Computed values

Within PBE+D3, zinc-blende GaSb (-0.8% [001] uniaxial strain) is found to have a volume of 29.3 A^3/atom.
Within PET-OMAD-S (machine-learned potential), Cd6HgSeTe6 in Cm is found to have a modulus of rigidity (Hill average) of 13.18 GPa, a Young's modulus (Voigt–Reuss–Hill average) of 35.71 GPa, a Poisson's ratio (Voigt–Reuss–Hill average) of 0.355, a longitudinal sound velocity v$_{l}$ (polycrystalline) of 3.095 km s⁻¹, a speed of sound (shear waves, polycrystal) of 1.468 km s⁻¹ and a Debye temperature Θ$_{D}$ from the average sound velocity of 152.8 K.
Within GGA-PBE, Cr$_{2}$SrAs$_{2}$ in #139 (+1.2% [001] uniaxial strain) is found to have a volume of 20.3 A^3/atom.
Within PET-OMAD-S (machine-learned potential), VNbN$_{2}$ in #187 is found to have a volume of 9.6 A^3/atom.
Ge8S2Se5Te in Pm (-1% uniaxial strain along [100]) was studied in rev-vdW-DF2, where its cell parameter a equals 8.670 Å, its unit-cell parameter b equals 3.907 Å, its c equals 11.10 Å, its crystal density equals 5.156 g/cm3, its average nearest-neighbor distance equals 2.551 Å and its smallest first-neighbour distance of tellurium equals 2.761 Å.
Experiment gives Al2Fe (I4/mmm) a = 3.031, c = 8.496 Å (powder XRD). C11b Al$_{2}$Fe was studied in GGA-PBEsol, where its crystal density equals 4.872 g/cm3, its average nearest-neighbor distance equals 2.467 Å, its cell parameter a equals 2.971 Å, its c equals 8.478 Å and its average distance from the Fe site to its 14 nearest neighbors equals 2.680 Å.
TiSiC$_{2}$ in #156 (P3m1 site ordering, fraction of unlike pairs = 38%) was studied in GGA-PBEsol, where its theoretical electronic band gap equals 0.49 eV.
PbZrSr$_{2}$O$_{6}$ in #123 was studied in GGA-PBE, where its lowest zone-centre optic mode frequency (negative when imaginary) equals -168.1 cm-1.
Rb$_{4}$P$_{3}$Br$_{3}$ in #8 was studied in GGA-PBE, where its formation energy equals -0.96 eV per atom.
In the lab, unstrained YOF (R-3m) shows a volume of 13.10 Å³/atom (diffraction). trigonal YOF (biaxially strained by -2.4% in the (0001) plane) was studied in GGA-PBEsol, where its volume equals 12.5 A^3/atom.
Within GGA-PBEsol, B$_{6}$N$_{5}$P in #146 is found to have an ε$_{s}$ of 7.8.
Within PBE+D3(BJ), HgSiO$_{3}$ in #12 is found to have a formation energy of -1.65 eV per atom.
Within TPSS, VMoB4 in P-6m2 is found to have a theoretical electronic band gap of 0.00 eV.
Mo$_{4}$VSi$_{10}$ in #139 (-0.8% [001] uniaxial strain) was studied in GGA-PBEsol, where its DOS near E$_{F}$ (about ±0.4 eV) equals 0.206 states/eV per atom, its elastic strain energy equals 1.291 meV/atom and its uniaxial stress (+ tensile, − compressive) equals -3.806 GPa.
SnVS$_{4}$ in #65 was studied in GGA-PBEsol, where its volume equals 20.2 A^3/atom.
GeSiCSn in #115 was studied in r2SCAN meta-GGA, where its theoretical electronic band gap equals 0.00 eV.
VGe3 in Pm-3n (-0.75% uniaxial strain along [111]) was studied in GGA-PBEsol, where its cell parameter a equals 5.015 Å, its crystal density equals 7.078 g/cm3, its average nearest-neighbor distance equals 2.579 Å, its smallest first-neighbour distance of germanium equals 2.508 Å, its maximum first-shell bond length around germanium equals 3.078 Å and its average lateral strain equals 0.390 %.
Na6Cl5Br in Cmmm (-1.5% biaxial strain in the (010) plane) was studied in PBE0@PBE, where its theoretical minimum direct energy gap equals 6.896 eV.
Within GGA-PBE, WTaO$_{4}$ in #65 (remark: doubtful) is found to have a DOS near E$_{F}$ (about ±0.2 eV) of 0.445 states/eV per atom.
Within DFT-LDA, GaIn$_{3}$Se$_{2}$S$_{2}$ in #156 is found to have a CBM effective mass of 0.09 m_0.
In the lab, unstrained Sr2TiO4 (I4/mmm) shows a volume of 13.58 Å³/atom (diffraction). Ruddlesden-Popper Sr2TiO4 in I4/mmm (+2% uniaxial strain along [100]) was studied in PET-OMat-S (machine-learned potential), where its volume equals 14.1 A^3/atom.
AlGa$_{7}$P$_{3}$As$_{5}$ in #8 was studied in r2SCAN meta-GGA (remark: doubtful: it includes the strain energy of another functional's geometry), where its formation energy equals -0.49 eV per atom.
In the lab, unstrained La2Si2O7 (monoclinic, P21/c) shows a density of 4.85 g/cm³. La2Si2O7 in P21/m (+1.5% biaxial strain in the (001) plane) was studied in r2SCAN meta-GGA, where its cell parameter a equals 5.207 Å, its unit-cell parameter b equals 8.806 Å, its c equals 7.512 Å, its crystal density equals 4.460 g/cm3, its average nearest-neighbor distance equals 1.759 Å and its smallest first-neighbour distance of silicon equals 1.609 Å.
Within PET-OMat-S (machine-learned potential), ordered Sn$_{1.5}$Ge$_{0.5}$C in #8 is found to have a Debye temperature Θ$_{D}$ from the average sound velocity of 334.2 K.
Within rev-vdW-DF2, Ge$_{2}$As$_{2}$Te$_{5}$ in #164 (biaxially strained by -1.6% in the (0001) plane) (remark: doubtful: the gap is so narrow that the bands may be inverted) is found to have a CBM effective mass of 0.14 m_0.
Within GGA-PBEsol, AlYBN$_{3}$ in #156 is found to have a lowest zone-centre optic mode frequency (negative when imaginary) of -193.0 cm-1, an average electronic part of the relative permittivity of 6.944, a static refractive index n(0) averaged over directions of 2.635 and a birefringence Δn (n$_{e}$ − n$_{o}$) of -0.261.
Within GGA-PBEsol, PtRu$_{3}$ in #25 (-0.8% [010] uniaxial strain) is found to have a cell parameter a of 2.723 Å, a unit-cell parameter b of 4.269 Å, a c of 4.705 Å, a crystal density of 15.13 g/cm3, an average nearest-neighbor distance of 2.640 Å and a smallest first-neighbour distance of ruthenium of 2.631 Å.
MoNbS$_{4}$ in #187 was studied in rev-vdW-DF2, where its formation energy equals -1.17 eV per atom.
Ga$_{6}$InAs$_{7}$ in #160 (under an applied pressure of 6 GPa) was studied in GGA-PBEsol, where its cell parameter a equals 3.943 Å, its c equals 67.82 Å, its crystal density equals 5.769 g/cm3, its average nearest-neighbor distance equals 2.400 Å, its smallest first-neighbour distance of indium equals 2.505 Å and its maximum first-shell bond length around indium equals 2.557 Å.
Bi$_{2}$V$_{3}$Sc$_{3}$ in #38 (under an applied pressure of 2 GPa) was studied in PET-OMAD-S (machine-learned potential), where its volume equals 18.6 A^3/atom.
Cd$_{2}$MgSTe$_{2}$ in #44 (biaxially strained by +1% in the (100) plane) was studied in PET-OMat-S (machine-learned potential), where its elastic strain energy equals 1.219 meV/atom and its average in-plane stress (tensile positive) equals 0.623 GPa.
Within r2SCAN+rVV10, FeSc$_{3}$C$_{4}$ in #71 is found to have a net spin moment of 0.11 μB/atom.